First-principles data

Zn3PtSc3Si2 (P-62m), (10-10) slab, d_slab = 5.6 Å
functional: r²SCAN+SOC
density of states within about 0.2 eV of the Fermi level: 0.401 states/eV per atom

Si8Se3S (Cm)
functional: rev-vdW-DF2
remark: doubtful: it relaxed to a cell whose proportions differ from the given one's by over 8%
shear modulus (Hill average): 26.87 GPa
Young's modulus (Hill average): 65.53 GPa
highest zone-centre vibration of the computed cell: 519.2 cm⁻¹
energy of mixing from Si2Se and Si2S in the Cmcm structure: 0.150 meV/atom
Poisson's ratio (Hill average): 0.220

RhMg2Sr (Cmcm)
functional: LDA
calculated band gap: 0.00 eV

CeSrN2 (R-3m)
functional: r2SCAN
volume: 17.1 Å³ per atom
expt.: volume 17.00 Å³/atom (diffraction)

Zr8CN7 (P4/mmm), neutral N vacancy (site 1 of 4), 32-atom cell, from the pure elements
functional: HSE06
remark: doubtful: it includes the strain energy of another functional's geometry
defect formation energy: 3.48 eV

Mo2NbS2Se4 (Cm), isolated sheet, 2-layer slab
functional: HSE06+D3(BJ)
density of states within about 0.2 eV of the Fermi level: 0.344 states/eV per atom

TiZr2Si2 (P4/mbm), (100) slab, d_slab = 3.4 Å
functional: PBEsol
surface energy: 2.58 J/m²

CuPd2Fe (I4/mmm), (100) slab, d_slab = 3.9 Å
functional: HISS
remark: doubtful: the cells may be in different spin or electronic states, so their differences needn't come from the stated change
density of states within about 0.2 eV of the Fermi level: 0.301 states/eV per atom
spin polarisation near the Fermi level: -18.79 %
largest spin moment on one atom: 3.669 μB

MnCrVTi (F-43m), (110) slab, d_slab = 4.1 Å
functional: PBEsol
density of states within about 0.2 eV of the Fermi level: 1.495 states/eV per atom

Ir6CoGa5 (Immm)
functional: HSE06
density of states within about 0.4 eV of the Fermi level: 0.111 states/eV per atom
spin polarisation near the Fermi level: 0.95 %
largest spin moment on one atom: 2.325 μB

TaHf2C2N (P3m1), (11-20) slab, d_slab = 9.6 Å
functional: HSE12s
work function: 3.27 eV

Th3P4-type zirconium(IV) nitride, Re_Zr center, 1 in every 12 substituted
functional: r2SCAN
remark: doubtful
substitution energy: 5.72 eV

Zn4Th (I4/mmm), Mg_Zn center (4-fold site), 1 in every 20 substituted
functional: r²SCAN+SOC
substitution energy: 0.46 eV

ZnAu2Pt (I-4m2), Ag_Pt center, 1 in every 8 substituted
functional: HSE06
density of states within about 0.4 eV of the Fermi level: 0.207 states/eV per atom

SnCuPd2 (P4/mmm), In_Sn center, 1 in every 8 substituted
functional: PBEsol
density of states within about 0.4 eV of the Fermi level: 0.440 states/eV per atom

Ta3Ir (Pm-3n)
functional: OFR2
density of states within about 0.4 eV of the Fermi level: 0.537 states/eV per atom